DFT results

## AuAlO2 (space group R-3m)
PBE+U results
volume: 12 Å³ per atom

## cubic YAg$_{3}$ (space group Fm$\bar{3}$m, #225)
PBE results
electronic density of states near the Fermi level (within about 0.2 eV): 0.603 states/eV per atom
average band velocity magnitude at E$_{F}$: 6.035 10⁵ m/s
Drude ħω_p (rms average over x, y and z): 5.596 eV
(ρλ)_avg over directions: 11.04 10⁻¹⁶ Ω m²

## orthorhombic InGaAsSb (space group Pmm2, #25), -2.25% uniaxial strain along [010]
PBEsol results
E(ε) − E(0): 3.717 meV per atom
uniaxial stress (tension positive): -1.836 GPa

## orthorhombic CsSrCl$_{3}$ (space group Cmcm, #63), -0.75% biaxial strain in the (100) plane
PBEsol+D3(BJ) results
remark: doubtful: it relaxed to a cell whose proportions differ from the given one's by over 8%
hole effective mass (harmonic mean over directions): 1.496 mₑ
E(ε) − E(0): 0.581 meV per atom
mean in-plane stress σ$_{∥}$ (positive = tensile): -0.423 GPa

## monoclinic ordered Ge$_{0.25}$Si$_{0.75}$O$_{2}$ (space group C2, #5)
r2SCAN+rVV10 results
calculated direct band gap: 5.427 eV

## CuFe7C2 (space group P4/mmm), -0.5% biaxial strain in the (001) plane
LDA results
density of states at the Fermi energy: 0.557 states/eV per atom
spin polarization ratio near the Fermi energy: -24.71 %
largest on-site spin moment: 2.942 μ_B
E(ε) − E(0): 0.948 meV per atom
mean in-plane stress σ$_{∥}$ (positive = tensile): -2.901 GPa

## orthorhombic FeMn$_{2}$O$_{4}$ (space group Imm2, #44)
PBE+U results
largest on-site spin moment: 4.590 μ_B

## MgCd2ZnS4 (space group P3m1), +2% uniaxial strain along [1-100], other dimensions held
mBJ results
calculated energy gap: 2.9 eV

## lithium iron zirconium oxide LiFeZr2O6 (space group Pmm2, #25), at 8 gigapascals
PBEsol results
calculated energy gap: 0.0 eV

## cubic Ag$_{3}$CdNiSe$_{4}$ (space group P$\bar{4}$3m, #215), spins alternating (001) planes
PBE results
volume: 25 Å³ per atom

## tetragonal ThNi$_{2}$Ge$_{2}$ (space group I4/mmm, #139)
SevenNet-l3i5 (machine-learned potential) results
remark: without LO-TO splitting
maximum zone-center phonon frequency (no LO-TO splitting): 229 1/cm

## MgO, two-dimensional structure
PBE results
valence band maximum below the vacuum level: 5.3 eV

## rhombohedral Hf$_{2}$ZrN$_{2}$ (space group R$\bar{3}$m, #166), -2.4% biaxial strain in the (10-10) plane
PBE results
electronic density of states near the Fermi level (within about 0.2 eV): 0.378 states/eV per atom
E(ε) − E(0): 23.73 meV per atom
mean in-plane stress σ$_{∥}$ (positive = tensile): -11.33 GPa

## ilmenite-type MgMnO$_{3}$
SevenNet-0 (machine-learned potential) results
remark: not the ground state
VRH shear modulus G: 66.29 GPa
modulus of elasticity (Hill average): 173.1 GPa
elastic stiffness constant C$_{11}$: 253.2 GPa
elastic stiffness constant C$_{12}$: 111.3 GPa
elastic stiffness constant C$_{13}$: 93.05 GPa
elastic stiffness constant C$_{33}$: 235.7 GPa

## TiNb2TaC4 (space group P2/m), +3.6% uniaxial strain along [010], other dimensions held
PET-MAD-S 1.6 (machine-learned potential) results
remark: without LO-TO splitting
maximum zone-center phonon frequency (no LO-TO splitting): 663 1/cm

## rhombohedral TiNbCo$_{3}$Al$_{3}$ (space group R$\bar{3}$m, #166)
SCAN results
calculated energy gap: 0.0 eV

## trigonal Al$_{3}$As$_{2}$Sb (space group P3m1, #156), +1% biaxial strain in the (10-10) plane
r2SCAN results
cell length c: 10.24 Å
ρ$_{calc}$: 3.851 g/cm³
average nearest-neighbor distance ⟨d$_{NN}$⟩: 2.504 Å
shortest center-to-vertex distance in the Al coordination polyhedron: 2.478 Å
longest Al–X distance (X = first-shell neighbor): 2.679 Å
out-of-plane strain normal to (10$\bar{1}$0): -0.609 %

## orthorhombic Zr$_{3}$NbTi$_{4}$Si$_{8}$ (space group Pmm2, #25)
PET-MAD-S 1.6 (machine-learned potential) results
volume: 16 Å³ per atom

## rock-salt TlCl (space group Fm-3m)
PBEsol results
ρ$_{calc}$: 6.287 g/cm³
average nearest-neighbor distance ⟨d$_{NN}$⟩: 3.164 Å
cell length a: 6.328 Å
average distance from the Cl site to its 6 nearest neighbors: 3.164 Å
experimental value: density = 6.37 g/cm³ (NaCl structure); TlCl (Fm-3m): a = 6.3 Å (film)

## cubic RbO$_{4}$Cl (space group F$\bar{4}$3m, #216), on the lattice of CsO4Cl
PBE results
average nearest-neighbor distance ⟨d$_{NN}$⟩: 1.792 Å
average distance from the Rb site to its 12 nearest neighbors: 3.412 Å

## rubidium iron chloride RbFeCl3 (space group P63/mmc, #194), (0001) plane strained biaxially by +2%
r2SCAN results
out-of-plane strain normal to (0001): -0.726 %

## HfTiVTe6 (space group P3m1)
PBE+D3(BJ) results
electronic density of states near the Fermi level (within about 0.2 eV): 0.517 states/eV per atom
spin polarization ratio near the Fermi energy: 35.40 %
largest on-site spin moment: 1.269 μ_B

## monoclinic VPtSSe$_{3}$ (space group Pm, #6)
LDA results
net magnetization: 0.1 μ_B/atom

## GaAlN2 (space group P3m1), -2.4% biaxial strain in the (10-10) plane
HSE06@PBE results
calculated energy gap: 4.1 eV